Computed values

crystal	symmetry	system	theory	remark	result	experiment
Ba₂Ca₃Ge	R3̄m	-	SCAN+rVV10	-	cell volume per atom 39.8 Å^3/atom	-
Y₃LuSb₂Te₂	Cm	-	optB88-vdW	doubtful: it includes the strain energy of another functional's geometry	excess enthalpy over a mechanical mixture of R3̄m Y₂SbTe and R3̄m Lu₂SbTe 0.355 meV per atom	-
4H-stannic sulfide	P6₃mc	at 3 GPa	r²SCAN0	-	calculated smallest direct gap 3.175 eV	SnS2 (CdI2 type (C6), P-3m1) at ambient pressure: smallest direct gap = 2.88 eV (direct transition, optical absorption)
Cu₂ZnI₂Cl₂	Cmm2	-	PBEsol	-	bulk modulus B_0 30 GPa	-
L12 zirconium trialuminide	Pm3̄m	-	PET-OMat-S (machine-learned potential)	-	lowest optical phonon frequency at Γ (imaginary shown as negative) 204.3 1/cm	-
6H-zinc(II) sulfide	-	at 3 GPa	r2SCAN	-	cell volume per atom 18.9 Å^3/atom	ZnS (4-layer polytype, P63mc) at ambient pressure: volume = 19.81 Å³/atom (diffraction)
CuAgMnSbS₄	I4̄	-	PBEsol	-	ΔE_f -0.25 eV per atom	-
Al₄CN₂O	I4̄2m	-	r2SCAN	-	lowest optical phonon frequency at Γ (imaginary shown as negative) 316.0 1/cm; ⟨ε_∞⟩ 4.623; static refractive index n(0) averaged over directions 2.150; double refraction (n_e − n_o) -0.014	-
SrMgAgSn₂	I4̄m2	+3% strain applied along the [001] axis	HSE03	-	cell volume per atom 27.1 Å^3/atom	-
Sr₂As₂O₂Te₃	C2/m	-	PBEsol	doubtful	⟨ε_∞⟩ 19.24; static refractive index n(0) averaged over directions 4.387	-
MoIr	P4/mmm	-	LDA (VWN)	-	near-Fermi-level density of states (DOS, window half-width ≈ 0.2 eV) 0.526 states/eV per atom; average Fermi velocity 7.330 10⁵ m/s	-
SrSn₂Te₃	P3̄m1	-	MACE-MPA-0 (machine-learned potential)	-	ΔE_f -0.76 eV per atom	-
CaNi2Zn2	I4/mmm	-	HSE06	without LO-TO splitting	highest optical phonon frequency at Γ 226 1/cm	-
AuCu	I4₁/amd	-	EAM (force field)	without LO-TO splitting	highest optical phonon frequency at Γ 179 1/cm	-
Hg₃Zn₅S₅Se₃	P3m1	(0001)-plane biaxial strain: +2.4%	PET-OMAD-S (machine-learned potential)	without LO-TO splitting	highest optical phonon frequency at Γ 317 1/cm	-
Ca₃GeO₅	P4̄3m	-	PBEsol	-	hole effective mass (harmonic mean over directions) 2.024 m0; G_VRH 31.05 GPa; VRH Young's modulus 84.63 GPa; elastic stiffness constant C11 126.3 GPa; elastic stiffness constant C12 90.86 GPa	-
Fr₅CuO₂Te	P4/mmm	(110)-plane biaxial strain: -2%	PBEsol	-	calculated VBM–CBM gap 0.33 eV	-
In₂SbAs	P4̄m2	-	PBEsol	-	elastic stiffness constant C44 29.35 GPa; Poisson's ratio from the Hill-averaged bulk and shear moduli 0.300; hardness (Vickers, empirical estimate) 3.380 GPa; longitudinal wave velocity of the polycrystalline aggregate 3.728 km/s; speed of sound (shear waves, polycrystal) 1.992 km/s; elastic-constant Debye temperature T_D 210.0 K	-
InGaSSe	R3m	-1% biaxial strain in the (0001) plane	PET-OMat-S+D3(BJ) (machine-learned potential)	-	cell volume per atom 24.7 Å^3/atom	-
ZnCdAl₂As₂O₂	P2₁	-	HSE06	-	crystal density 4.862 g/cm^3; mean nearest-neighbour distance 2.036 Å; lattice constant a 6.463 Å; b lattice parameter 6.161 Å; c 7.107 Å; lattice angle β of the conventional cell 93.43 °	-
Ga₂Al₃P₂Sb₃	R3m	-	SOGGA	-	cell volume per atom 25.0 Å^3/atom	-
MgAl₂GeN₄	I4̄2m	-	PET-OMAD-S (machine-learned potential)	-	ΔE_f -1.07 eV per atom	-
In₂SbS	P4/mmm	-	PBEsol	-	near-Fermi-level density of states (DOS, window half-width ≈ 0.2 eV) 0.326 states/eV per atom; G_VRH 30.77 GPa; VRH Young's modulus 79.26 GPa; elastic stiffness constant C11 96.53 GPa; elastic stiffness constant C12 60.00 GPa; elastic stiffness constant C13 28.89 GPa	-
Sn₂SeS₃	R3̄m	(0001)-plane biaxial strain: +1.2%	PBEsol	doubtful	static relative permittivity 14.8	-